* BiSbSTe2, P substituting for Te (next to 2 Bi and 1 Sb) in a sheet, 12.5% P: DFT-PBEsol (remark: doubtful) workfunction 5.2 eV
* Zr3Si5C8 (space group P-4), substitutional antimony impurity at the silicon site (Sb_Si) (site 4 of 4), on 1 of 10 sublattice sites: DFT-PBEsol (remark: doubtful: it includes the strain energy of another functional's geometry) substitutional energy 2.3 eV
* Zr3CN2 (space group P-3m1), neutral missing zirconium atom (V_Zr) (next to 6 N), 24-site supercell: DFT-PBEsol density of states N(E) averaged over approximately E_F ± 0.4 eV 0.189 states/eV per atom
* LiAl5O8 (space group Pmna), neutral missing aluminum atom (V_Al) (site 3 of 3), 28-site supercell: DFT-PBEsol calculated widest band gap in the vicinity of the Fermi level 4.352 eV, calculated E_LUMO − E_HOMO 0.000 eV
* LiAg (space group P3m1), neutral missing silver atom (V_Ag) (site 1 of 2), 36-site supercell: DFT-PBE density of states N(E) averaged over approximately E_F ± 0.4 eV 0.346 states/eV per atom
* Ga2AsSb (space group P3m1), neutral antisite gallium on the arsenic sublattice (Ga_As), 36-site supercell: AM05 density of states N(E) averaged over approximately E_F ± 0.4 eV 0.188 states/eV per atom
* Hf3TiAuZn (space group Cm): DFT-PBEsol V/N 19 Å^3/atom
* Mg2ZnS3 (space group I-4m2): HSE06@PBE calculated band gap 4.0 eV
* HfVS4 (space group P2/c): PBE+D3(BJ) magnetization M 0.2 Bohr magnetons per atom
* 3C-carborundum: DFT-r2SCAN calculated band gap 1.7 eV [lab value: band gap = 2.42 eV (zincblende, 300 K, indirect)]
* cubic stannic oxide (space group Pa-3): r2SCAN+rVV10 bulk modulus 237 GPa [lab value: bulk modulus = 252 GPa (powder, multi-anvil X-ray diffraction)]
* palladium (Pd), substitutional silver dopant (Ag_Pd), on 1 of 27 sublattice sites: DFT-PBE lattice constant a 3.951 Å, mean dopant–neighbour distance over the 12 closest atoms 2.800 Å, per-atom volume change ΔV/V_0 0.529 %